First-principles data

A 2D form of FeSe (+0.5% biaxial strain in its plane) was studied in WC (remark: doubtful), where its DOS within ~0.2 eV of EF equals 0.686 states/eV per atom.
Experiment gives MgAg (Pm-3m) a C11 of 85 GPa and a C12 of 56.35 GPa (single crystal, 300 K, ultrasonic pulse-echo). Within GGA-PBEsol, CsCl-type MgAg is found to have a DOS within ~0.2 eV of EF of 0.285 states/eV per atom, a ⟨vF⟩ of 12.87 10⁵ m/s, a G_Hill of 30.94 GPa, an isotropic Young's modulus in the Voigt–Reuss–Hill (VRH) scheme of 81.32 GPa, a second-order elastic constant C11 of 89.52 GPa and a second-order elastic constant C12 of 64.66 GPa.
Within GGA-PBEsol, TiNbCo6 (space group P4/mmm) (+0.75% biaxial strain in the (001) plane) is found to have a DOS within ~0.2 eV of EF of 1.136 states/eV per atom, an energy difference ΔE with respect to the unstrained lattice of 1.252 meV per atom and an average in-plane stress (tensile positive) of 2.531 GPa.
ordered In0.4Ga0.6Sb (space group R3m) was studied in DFT-LDA, where its DOS within ~0.2 eV of EF equals 0.033 states/eV per atom.
Ge2InGaTe5 (space group P3m1) was studied in DFT-LDA, where its DOS within ~0.2 eV of EF equals 0.365 states/eV per atom.
Pd5IrGeSi2 (space group Amm2) was studied in r²SCAN, where its DOS within ~0.2 eV of EF equals 0.347 states/eV per atom.
fcc Sc was studied in GGA-PBE, where its DOS within ~0.2 eV of EF equals 1.989 states/eV per atom, its ⟨vF⟩ equals 2.545 10⁵ m/s and its energy with respect to the hexagonal close-packed structure equals 48.18 meV per atom.
Li4Pt2AgAl (space group R-3m) was studied in rev-vdW-DF2, where its DOS within ~0.2 eV of EF equals 0.268 states/eV per atom.
NiAl6 (space group I4/mmm) was studied in GGA-PBEsol, where its DOS within ~0.2 eV of EF equals 0.367 states/eV per atom.
Within PBE+SOC, a sheet of TiSTe (+1% biaxial strain in its plane) (remark: doubtful) is found to have a DOS within ~0.2 eV of EF of 0.372 states/eV per atom.
Within LAK, AgBi2 (space group P6/mmm) is found to have a DOS within ~0.2 eV of EF of 0.428 states/eV per atom and a ⟨vF⟩ of 9.331 10⁵ m/s.
HfWTa2Si4 (space group Pm) was studied in BLYP, where its DOS within ~0.2 eV of EF equals 0.490 states/eV per atom.
WNbGe2Si2 (space group P4mm) was studied in GGA-PBE, where its DOS within ~0.2 eV of EF equals 0.273 states/eV per atom, its unscreened plasma energy averaged over polarisation directions equals 3.688 eV, its free-carrier plasma energy in the ab plane equals 4.233 eV, its ħω_p,c equals 2.227 eV, its direction-averaged ρλ equals 21.47 10⁻¹⁶ Ω m² and its basal-plane ρλ equals 16.42 10⁻¹⁶ Ω m².
Experiment gives VCo2Al (Fm-3m) an ordered moment of 0.92 μB (for Co). VCo2Al (space group Fm-3m) was studied in GGA-PBEsol, where its DOS within ~0.2 eV of EF equals 0.536 states/eV per atom, its ⟨vF⟩ equals 2.362 10⁵ m/s, its degree of spin polarisation around EF equals 81.94 % and its maximum local spin moment equals 0.891 μB.
Within revPBE, HgSiBi2 (space group P3m1) (at 3 GPa) is found to have a DOS within ~0.2 eV of EF of 0.497 states/eV per atom.
MoSnTe4 (space group P3m1) was studied in r²SCAN, where its DOS within ~0.2 eV of EF equals 0.543 states/eV per atom.
Within GGA-PBE, PbGe (space group F-43m) is found to have a DOS within ~0.2 eV of EF of 0.196 states/eV per atom and a ⟨vF⟩ of 7.947 10⁵ m/s.
Within AM05, ThPt2Si2 (space group I4/mmm) is found to have a DOS within ~0.2 eV of EF of 0.493 states/eV per atom.
MoPBr (space group P-6m2) (at 3 GPa) was studied in DFT-LDA, where its DOS within ~0.2 eV of EF equals 0.783 states/eV per atom.
Within DFT-LDA, Li2AgSn (space group F-43m) is found to have a DOS within ~0.2 eV of EF of 0.248 states/eV per atom and a ⟨vF⟩ of 10.50 10⁵ m/s.
TbCoGa5 (space group P4/mmm) (+1.2% biaxial strain in the (100) plane) was studied in GGA-PBE, where its DOS within ~0.2 eV of EF equals 0.933 states/eV per atom, its degree of spin polarisation around EF equals -68.86 %, its maximum local spin moment equals 5.735 μB, its energy difference ΔE with respect to the unstrained lattice equals 2.903 meV per atom and its average in-plane stress (tensile positive) equals 2.167 GPa.
LiFeP (space group P4/nmm) (+4.5% uniaxial strain along [110]) was studied in TPSS, where its DOS within ~0.2 eV of EF equals 0.491 states/eV per atom.
Within GGA-PBE, PtCuAl (space group F-43m) is found to have a DOS within ~0.2 eV of EF of 0.421 states/eV per atom and a ⟨vF⟩ of 8.774 10⁵ m/s.
Within DFT-LDA, B2 AuZn (space group Pm-3m) (at 5 GPa) is found to have a DOS within ~0.2 eV of EF of 0.234 states/eV per atom and a ⟨vF⟩ of 14.61 10⁵ m/s.